formula; space group; system; functional; average volume per atom [A^3/atom]; measured
HfZrTi₂O₈; P422, tetragonal; uniaxially strained by -4.5% along [110]; r2SCAN; 10; -
SiC; P6₃/mmc, hexagonal; -; PBE+D3(BJ); 8; SiC (R3m): volume = 10.36 Å³/atom (diffraction)
Z phase (NbCrN); -; -; PBE; 11; volume = 11.36 Å³/atom (diffraction)
Sn2Si3C4Ge; R3m; at 3 GPa; rev-vdW-DF2; 14; -